LiH4N3C3O4 (P-1)
functional: RPBE+D3
remark: doubtful: it includes the strain energy of another functional's geometry
heat of formation: -0.85 eV per atom

trigonal CsTlTiF6 (P3m1, No. 156)
functional: PET-MAD-S 1.6 (machine-learned potential)
heat of formation: -3.30 eV per atom

Mo2WTe6, sheet
functional: MACE-MPA-0+D3(BJ) (machine-learned potential)
heat of formation: -0.08 eV per atom

monoclinic Sn3SSe5 (Cm, No. 8)
functional: r²SCAN+D3(BJ)
heat of formation: -0.46 eV per atom

orthorhombic Sn2GeSi5 (Amm2, No. 38)
functional: LDA
heat of formation: 0.09 eV per atom

normal spinel Al2MgO4
functional: MACE-MPA-0 (machine-learned potential)
heat of formation: -3.13 eV per atom
expt.: formation enthalpy -2303.6 kJ/mol, or -3.4107 eV/atom (spinel, 298 K)

monoclinic Ga3Al2P3As2 (Cm, No. 8)
functional: PBE
heat of formation: -0.45 eV per atom

cubic SrCaTi2O6 (Fm-3m, No. 225)
functional: PBEsol
heat of formation: -3.25 eV per atom

rhombohedral WSiC2 (R3m, No. 160)
functional: WC
remark: doubtful: it includes the strain energy of another functional's geometry
heat of formation: 0.30 eV per atom

monoclinic LaAlTa2O8 (Cm, No. 8)
functional: MACE-MPA-0 (machine-learned potential)
heat of formation: -3.09 eV per atom

TiSn3S4Se4 (C2/m)
functional: LDA
remark: doubtful: it includes the strain energy of another functional's geometry
heat of formation: -0.58 eV per atom

tetragonal Si3CGe2 (I-4m2, No. 119)
functional: MACE-MPA-0 (machine-learned potential)
remark: doubtful: it relaxed to a cell whose proportions differ from the given one's by over 8%
heat of formation: 0.25 eV per atom

α-strontium disilicide
functional: LDA
remark: doubtful: it includes the strain energy of another functional's geometry
heat of formation: -0.43 eV per atom
expt.: SrSi2 (I41/amd): formation enthalpy -120.9 kJ/mol (298 K, Knudsen effusion mass spectrometry and weight loss)

cubic Ag8S3O (F-43m, No. 216)
functional: PBE
heat of formation: -0.05 eV per atom

beta-molybdenum disilicide
functional: PBE
heat of formation: -0.46 eV per atom
expt.: MoSi2 (I4/mmm): formation enthalpy -131.4 kJ/mol (298 K)

orthorhombic SnGe (Imm2, No. 44)
functional: PBE
heat of formation: 0.06 eV per atom

triclinic Pd4As3PBr4 (P1, No. 1)
functional: LAK
remark: doubtful: it includes the strain energy of another functional's geometry
heat of formation: -0.27 eV per atom

rock-salt ScSb (Fm-3m)
functional: PBEsol
remark: doubtful: it includes the strain energy of another functional's geometry
heat of formation: -0.98 eV per atom
expt.: formation enthalpy -224 kJ/mol (298 K, direct synthesis calorimetry)

orthorhombic Sn2Si9Ge (Fmm2, No. 42)
functional: r2SCAN
heat of formation: 0.18 eV per atom

monoclinic Co4NiCu (Cm, No. 8)
functional: MACE-MPA-0 (machine-learned potential)
heat of formation: 0.05 eV per atom

Mo3WSe2Te6, 2D slab
functional: MACE-MPA-0 (machine-learned potential)
heat of formation: -0.29 eV per atom

cubic Ni2AgTe4 (Fd-3m, No. 227)
functional: PBEsol
remark: doubtful
heat of formation: -0.11 eV per atom

alpha-cristobalite-like carbon dioxide
functional: PBE+D4
remark: doubtful: it includes the strain energy of another functional's geometry
heat of formation: -0.89 eV per atom

trigonal Hg2SeTe (P3m1, No. 156)
functional: PBEsol
remark: doubtful: it includes the strain energy of another functional's geometry
heat of formation: -0.13 eV per atom